First-principles data

Ca₄HfN₄ [No. 2] by HSE06 → calculated least direct gap 2.27 eV, density 4.34 g/cm³, energy above competing phases -13 meV/atom
NaAg2CuTe2 [C2/m] by r2SCAN → calculated band gap 0.60 eV
hexagonal ditantalum nitride [No. 162] by r2SCAN → share of the equilibrium shape on {0001} 10.2 %
Ba₂WO₅ [No. 1] by HSE06 → calculated band gap 4.40 eV; vs measured: Ba2WO5 (Pnma): band gap 3.9 eV (powder, UV-vis diffuse reflectance)